How well do first-principles methods describe Ba2Ni7F18 (P-1)?

### Volume
| source | value | notes |
|---|---|---|
| experiment | 12.36 Å³/atom | diffraction |
| experiment | 12.29 Å³/atom | diffraction |
| r2SCAN+U | 12.32 Å³/atom | calculated |
| PBE+U | 12.74 Å³/atom | calculated |